First-principles data

Formula  Space group  Case  Functional  Remark  top zone-centre optical mode [cm-1]  experimental value
monoclinic Ba$_4$SrAu$_2$S$_7$O  #8  -1.5% biaxial strain parallel to (100)  HSE06  without LO-TO splitting  488  -
alpha-lithia  -  -  PBEsol  without LO-TO splitting  537  highest zone-centre phonon 520 cm⁻¹ (antifluorite, powder, Raman spectroscopy)
Y3Ni2Au  P4/mmm  -  PBEsol  without LO-TO splitting  180  -
tetragonal barium gold indium germanide (BaAuIn$_2$Ge)  #107  -  PBEsol  without LO-TO splitting  189  -
cubic Nb-Mo-Au compound Nb$_2$MoAu  #225  -  MACE-MPA-0 (machine-learned potential)  without LO-TO splitting  145  -
tetragonal titanium aluminum carbide (TiAlC$_2$)  #123  -  r2SCAN  without LO-TO splitting  609  -
Cd3MnSe4  R3m  -  HSE06  not the ground state; without LO-TO splitting  226  -
hexagonal zinc telluride  #186  +2.4% biaxial strain in (10$\bar{1}$0), no Poisson relaxation  PBEsol  without LO-TO splitting  171  unstrained ZnTe (F-43m): highest zone-centre phonon 176.8 cm⁻¹ (inelastic neutron scattering at room temperature)